First-principles data

Q: What does hybrid DFT (HSE06) give for Cu2AlCl6 (Ibam)?
A: The calculated E_g is 0.3 eV.

Q: What does hybrid DFT (HSE06) give for InMo4S8 (F-43m, No. 216)?
A: The calculated E_g is 1.1 eV.

Task: estimate the hybrid DFT (HSE06) result for BaTi12Se16 (P-1, No. 2).
Answer: calculated E_g 0.5 eV

Task: estimate the GW (G₀W₀@r²SCAN) result for Ag2In2Te3Se (C2, No. 5).
Answer: calculated E_g 1.1 eV

Task: estimate the hybrid DFT (HSE06) result for Li3HfV2Se6 (C2/m, No. 12).
Answer: calculated E_g 1.2 eV

Q: What does hybrid DFT (HSE06) give for Rb3CuCd2Cl9 (P-3m1, No. 164)?
A: The calculated E_g is 1.5 eV.

Q: What does G₀W₀@r²SCAN, plus r²SCAN's shift by spin-orbit coupling give for tetragonal CsAuBr3 perovskite (I4/mmm) (on the r2SCAN+rVV10 structure)?
A: The calculated E_g is 0.9 eV.
In the lab, it shows an optical gap of 1.6 eV (distorted perovskite, optical reflectivity).

Q: What does G₀W₀@PBE give for PbCrO4 (P21/c) (on the r2SCAN structure)?
A: The calculated E_g is 3.3 eV.
As measured, it has a band gap of 2.3 eV (monazite, monoclinic P21/n, optical absorption).

Q: What does G₀W₀@PBE give for chalcopyrite CuGaSe2 (at the r2SCAN geometry)?
A: The calculated E_g is 1.1 eV.
Measurements on CuGaSe2 (I-42d) find a band gap of 1.7 eV (experimental value quoted from Samanta).

Q: What does revTPSS give for KSb (P2_1/c, No. 14)?
A: The calculated E_g is 0.8 eV.
Experiment gives it a band gap of 0.9 eV.

Q: What does G₀W₀@HSE06 give for LaCuOTe (P4/nmm, No. 129) (at the r2SCAN geometry)?
A: The calculated E_g is 2.7 eV.
Experimentally, it has a band gap of 2.4 eV (indirect).

Task: estimate the hybrid DFT (HSE06) result for Rb3AgCu2Cl8 (P-3m1).
Answer: calculated E_g 1.0 eV